| crystal | symmetry | case | expt. | method | remark | volume [Å³ per atom] |
|---|---|---|---|---|---|---|
| WAlO4 | C2/m | - | - | PET-MAD-S 1.6 (machine-learned potential) | - | 10.1 |
| Zr3VIn2C2 | P3m1 | - | - | PBEsol | - | 16.7 |
| orthorhombic ordered Cd0.25Hg0.75Te | Amm2, no. 38 | - | - | MS1 | - | 34.7 |
| monoclinic Ti2HfMoSe8 | Cm, no. 8 | - | - | r2SCAN+rVV10 | - | 22.5 |
| tetragonal AgCu2AsSe4 | P-42m, no. 111 | - | - | r2SCAN | doubtful: it relaxed to a cell whose proportions differ from the given one's by over 8% | 21.7 |
| Rh3Sn4 | R-3m | - | - | PBEsol | - | 18.6 |
| tetragonal MgLi8 | I4/mmm, no. 139 | - | - | PBEsol | - | 20.0 |
| rhombohedral Hg4Be3Se2Te5 | R3m, no. 160 | - | - | SOGGA | - | 27.1 |
| trigonal TiMoS2Se2 | P3m1, no. 156 | +1.5% uniaxial strain along [11-20] | - | rVV10 | - | 20.7 |
| orthorhombic Hf2Ga3 | Cmcm, no. 63 | +1.5% uniaxial strain along [010] | unstrained Hf2Ga3 (Fdd2): volume 17.53 Å³/atom (diffraction) | PBEsol | - | 17.5 |
| orthorhombic CaCu5AlGa | Cmcm, no. 63 | - | - | PET-OMat-S (machine-learned potential) | - | 15.0 |
| trigonal PbMn2Cl6 | P-31m, no. 162 | -2% uniaxial strain along [0001] | - | PET-OMat-S (machine-learned potential) | - | 26.1 |
| monoclinic ordered Zr0.25Ti0.75O2 | Pm, no. 6 | -2.4% uniaxial strain along [010] | - | PBEsol | - | 11.9 |
| Mo2Co3Al | Cmmm | at 4 GPa | - | r2SCAN | - | 12.1 |
| Cr3Al4 | I4/mmm | - | - | SCAN | - | 13.3 |
| NdPd2Sn2 | I4/mmm | - | - | r2SCAN | doubtful: the cell isn't fully relaxed | 22.9 |
| CeIrAl4Ga2 | P4/mmm | - | - | r2SCAN | - | 18.3 |
| monoclinic Sr2GeS3 | C2/c, no. 15 | - | - | r2SCAN | - | 25.8 |
| TaPd8 | I4/mmm | - | - | HSE06 | - | 15.0 |
| monoclinic hafnium triselenide | P21/m, no. 11 | -1% uniaxial strain along [100] | - | HSE06+D3 | - | 23.5 |
| C10H20N6NiO8S2 | P-1 | at 2 GPa | C10H20N6NiO8S2 (P-1) at ambient pressure: volume 9.36 Å³/atom (293 K, diffraction) | rVV10 | - | 8.5 |
| tetragonal Ta5VAu2 | P-4m2, no. 115 | - | - | PBEsol | - | 16.9 |
| rhombohedral AsInS2 | R3m, no. 160 | - | - | HSE06 | - | 23.7 |
| tetragonal CaTi2In4 | I4/mmm, no. 139 | - | - | OFR2 | - | 21.7 |
| tetragonal ordered CsZn0.5Cd0.5As | P-4m2, no. 115 | - | - | r2SCAN | - | 30.5 |
| In3GaAl6As6Sb4 | C2 | +2% uniaxial strain along [100] | - | HSE06 | - | 27.2 |
| Cs2LiCoF6 | P-3m1 | - | - | LDA+U | - | 15.1 |
| Li2ZnBr2I2 | P1 | - | - | SG4 | - | 30.7 |
| orthorhombic Y3Cu4Ge4 | Immm, no. 71 | +3% uniaxial strain along [001] | - | PET-OMat-S (machine-learned potential) | - | 18.0 |
| orthorhombic ordered LaGe0.25Si0.75 | Pmm2, no. 25 | +1.5% biaxial strain in the (001) plane | - | PBEsol | - | 25.6 |
| rhombohedral CdPbF6 | R-3, no. 148 | - | - | PBEsol | - | 12.1 |
| Ce3Co2Zn2 | C2/m | at 3 GPa | - | PBEsol | - | 18.2 |